Computed values

Calculations on fcc Ni (spins alternating (111) planes) with PW91 (remark: doubtful: it includes the strain energy of another functional's geometry) yield an energy relative to the ferromagnetic start of 54.64 meV per Ni atom.
Calculations on Cu3Au-type CdPt₃ with PET-MAD-S 1.6 (machine-learned potential) yield a shear modulus (Hill average) of 51.55 GPa, a Young's modulus (Hill average) of 141.2 GPa, an elastic constant C11 of 225.2 GPa, an elastic constant C12 of 157.9 GPa, an elastic constant C44 of 68.60 GPa and a Poisson's ratio (Hill average) of 0.369.
With rev-vdW-DF2, we obtain for BP in P63/mmc (+0.5% uniaxial strain along [1-100]) a mean transverse strain of -0.072 %.
Calculations on SiO2 in Cmcm with LDA yield a computed smallest direct gap of 5.405 eV. As measured, SiO2 (P42/mnm) has an optical gap of 8.75 eV (single crystal, 290 K, optical absorption threshold).
With LDA, we obtain for ordered W₀.₅Mo₀.₅Se₀.₂₅Te₁.₇₅ in No. 6 (remark: doubtful) an electron effective mass of 0.52 electron masses.
Calculations on cubic double perovskite AlSr₂SbO₆ (+2.25% uniaxial strain along [110], other dimensions held) with PET-OMat-S (machine-learned potential) yield an energy relative to the unstrained cell of 5.488 meV/atom and a uniaxial stress, positive in tension of 6.294 GPa.
With SevenNet-0 (machine-learned potential), we obtain for ZrN in No. 194 (+0.5% uniaxial strain along [0001]) a volume of 12.7 Å³ per atom. In experiments on unstrained ZrN (Fm-3m), the volume is 11.99 Å³/atom (diffraction).
Calculations on MoSTe in R3m with PBE+D3(BJ) (remark: without LO-TO splitting) yield a highest zone-center phonon of 414 cm⁻¹.